Computed values

- Pt6PbSb [P4/mmm], +1.5% uniaxial strain along [110], other dimensions held: GGA-PBEsol DOS near E$_F$ (about ±0.2 eV) 0.598 states/eV per atom
- NiAs-type AlP [P63/mmc], -0.5% biaxial strain in the (0001) plane: GGA-PBE DOS near E$_F$ (about ±0.2 eV) 0.174 states/eV per atom, Fermi-surface average of v$_F$ 5.617 10⁵ m/s, E$_{strained}$ − E$_{unstrained}$ 0.450 meV atom⁻¹, mean in-plane normal stress in the tension-positive convention -1.125 GPa
- ZrZn$_2$ [Fd$\bar{3}$m, No. 227], on the lattice of ZrFe2: WC DOS near E$_F$ (about ±0.2 eV) 1.122 states/eV per atom
- alpha-PbO2-type MgH$_2$, started as Pbcn: GW (G₀W₀@PBE) calculated smallest direct gap 5.767 eV
- LaLuO$_3$ [R$\bar{3}$c, No. 167], at 12 GPa: revPBE+D3(BJ) calculated smallest direct gap 3.906 eV [measured: LaLuO3 (Pnma): optical gap 5.6 eV (at an unstated temperature, on a single crystal)]
- FeCrO$_4$, freestanding sheet, +3% uniaxial strain in its plane, at right angles to a shortest lattice vector: GGA-PBEsol electron work function 7.04 eV
- BiSb [Fm$\bar{3}$m, No. 225]: PET-OMAD-S (machine-learned potential) ΔE$_f$ 0.02 eV atom⁻¹
- ordered In$_{0.5}$Ga$_{0.5}$P [P3m1, No. 156]: revTPSS atomic volume 23.0 Å³ per atom
- Cr$_3$Hf$_2$ZrN$_6$ [Amm2, No. 38]: GGA-PBEsol lattice parameter along the a axis 4.366 angstrom, cell parameter along the b axis 4.368 angstrom, cell length c 12.92 angstrom, ρ 9.273 g cm⁻³, average nearest-neighbor distance 2.080 angstrom, shortest Zr–X distance (X in the first shell) 2.183 angstrom
- Ag$_4$In [P$\bar{6}$m2, No. 187], +1.2% biaxial strain in the (0001) plane: GGA-PBEsol calculated VBM–CBM gap 0.00 eV
- ordered NiGe$_{0.5}$Si$_{0.5}$ [P2$_1$, No. 4], -0.8% biaxial strain in the (001) plane: GGA-PBE DOS near E$_F$ (about ±0.2 eV) 0.370 states/eV per atom
- Mo$_3$S$_4$Se$_2$, freestanding sheet, +0.5% biaxial strain in its plane: GGA-PBE (remark: doubtful) CBM depth below vacuum 4.23 eV
- Cr$_3$GaO [Pm$\bar{3}$m, No. 221]: GGA-PBE DOS near E$_F$ (about ±0.2 eV) 0.988 states/eV per atom
- MoCl3, sheet, +2.4% biaxial strain in its plane: GGA-PBE max. atomic spin moment m$_s$ 0.000 μ_B
- LiSbS$_2$ [Pmmm, No. 47], at 2 GPa: revTPSS calculated VBM–CBM gap 0.00 eV
- CdZn$_5$O$_6$ [Cm, No. 8], +0.8% uniaxial strain along [001]: GGA-PBEsol calculated smallest direct gap 0.373 eV